DFT results

HSE06 predicts that C$_3$H$_6$CrN$_2$O$_6$ (P2$_1$/m) (0.5 GPa) has a theoretical smallest direct gap of 2.851 eV. vdW-DF-cx predicts that HgHfS$_2$ (R$\bar{3}$m) has a theoretical E$_{gap}$ of 0.00 eV. WC+SOC predicts that PuGe$_2$ (P6/mmm) (remark: not the ground state) has a DOS near E$_F$ (about ±0.2 eV) of 1.869 states/eV per atom, a Fermi-surface average of v$_F$ of 1.192 10⁵ m/s and a highest spin moment of any atom of 4.486 Bohr magnetons. r²SCAN-L gives rocksalt indium monophosphide (Fm$\bar{3}$m) a DOS near E$_F$ (about ±0.2 eV) of 0.544 states/eV per atom and a Fermi-surface average of v$_F$ of 6.511 10⁵ m/s. EAM (force field) predicts that Co$_7$Ti (P$\bar{6}$m2) has a C$_{44}$ of 55.87 GPa, a Poisson's ratio (Voigt–Reuss–Hill average) of 0.348, a polycrystalline P-wave velocity of 5.551 km s⁻¹, a v$_t$ (polycrystal) of 2.678 km s⁻¹ and an elastic Debye temperature θ$_D$ of 393.0 K. HSE06 gives Ca2CO4 (Pnma) a theoretical smallest direct gap of 5.609 eV. PET-OMat-S (machine-learned potential) predicts that SrFeSn2Ge (I4mm) has a ΔH$_f$ of -0.27 eV atom⁻¹. PBEsol predicts that Al5AgSeS7 (R3m) has a ΔH$_f$ of -0.98 eV atom⁻¹. PBEsol gives V$_3$WO$_8$ (Cmmm) ((001) biaxial strain, ε = +2%) a net spin moment of 0.35 μB per atom. r²SCAN+rVV10 gives PtMo$_2$VSe$_8$ (P2/m) a D$_{calc}$ of 7.020 g/cc, a mean NN distance of 2.529 angstrom, a lattice parameter a of 5.995 angstrom, a b lattice parameter of 3.451 angstrom, a unit-cell edge length c of 12.23 angstrom and an interaxial angle β in the conventional cell of 90.23 degrees. PBEsol predicts that magnesium antimonate (MgSb$_2$O$_6$) (P$\bar{3}$1m) has a cell volume per atom of 11.7 Å^3/atom. Experiment gives MgSb2O6 (P42/mnm) a volume of 10.97 Å³/atom (diffraction). OFR2 gives SnB$_2$TiO$_6$ (R$\bar{3}$) (remark: doubtful: it includes the strain energy of another functional's geometry) a ΔH$_f$ of -2.36 eV atom⁻¹.